Formula	Symmetry	System	Theory	Remark	Result	experimental value
calcite calcium carbonate	-	point defect B_C, sublattice concentration 1/8	DFT-LDA	-	total spin magnetic moment of the cell 0.981 μB; maximum local spin moment 0.282 μB	-
In₃Ga₂P₃Sb₂	Cm, No. 8	-	HSE06 hybrid DFT	-	calculated smallest direct gap 0.666 eV	-
Sr₂CuFeO₃S	P4/nmm, No. 129	-	HSE06 hybrid DFT	-	maximum local spin moment 4.026 μB	ordered moment = 3.42 μB (for Fe, 1.5 K, neutron powder diffraction)
ZrTiSi	-	(001) thin film, about 7 Å thick, orientation given in the ordered crystal's axes, with vanadium in place of the outermost zirconium	r2SCAN meta-GGA	doubtful	DOS near E_F (about ±0.2 eV) 0.694 states/eV per atom; spin polarisation of the electronic states near the Fermi level 32.50 %; maximum local spin moment 1.945 μB	-
VMoSn3Te10	Cm	-	DFT (PBEsol)	-	DOS near E_F (about ±0.4 eV) 0.619 states/eV per atom; spin polarisation of the electronic states near the Fermi level 9.95 %; maximum local spin moment 1.057 μB	-
MgZn7S7Te	P1	neutral S vacancy (site 6 of 7), 32-atom cell, from the pure elements	MACE-MPA-0 (machine-learned potential)	-	formation enthalpy 3.70 eV	-
Nb₂C (diniobium carbide)	P3̄m1, No. 164	point defect Bi_Nb, sublattice concentration 1/18	PET-OMat-S (machine-learned potential)	-	substitution energy E_sub 4.26 eV	-
InGa3Al2P6	C222	neutral Ga interstitial, 24-atom cell, from the pure elements	optB86b-vdW	doubtful: it includes the strain energy of another functional's geometry	formation enthalpy 3.62 eV	-
TaRu₃Si₂	P4/mmm, No. 123	-	OFR2	-	average volume per atom 13.4 A^3/atom	-
MgAgSn(110) slab	F4̄3m, No. 216	4.6 Å thin film	DFT (PBEsol)	doubtful	DOS near E_F (about ±0.2 eV) 0.561 states/eV per atom	-
Nb₃VRh₄In₂	Amm2, No. 38	-	r2SCAN meta-GGA	-	ΔH_mix relative to V₂Rh₂In (I4/mmm) and Nb₂Rh₂In (I4/mmm) 21.21 meV/atom	-
MgSc₂ZrO	P4/mmm, No. 123	neutral point defect V_Sc, 40-atom supercell	BLYP	-	DOS near E_F (about ±0.4 eV) 0.699 states/eV per atom	-
Sc2Co3Cu2Au2	Fmm2	-	r2SCAN meta-GGA	-	DOS near E_F (about ±0.4 eV) 0.534 states/eV per atom; spin polarisation of the electronic states near the Fermi level -24.90 %; maximum local spin moment 1.662 μB	-
Sn3S4Se2	C2/m	sheet, 1 layer	DFT-LDA	-	CBM depth below vacuum 5.43 eV	-
Si₈P₇N	Cm, No. 8	-	vdW-DF2	doubtful: the gap is so narrow that the bands may be inverted	reciprocal of the direction-averaged inverse hole effective mass 0.415 mₑ	-
ScCuGe(101̄0) slab	P6̄2m, No. 189	11.1 Å thin film	DFT (PBEsol)	-	DOS near E_F (about ±0.2 eV) 0.332 states/eV per atom	-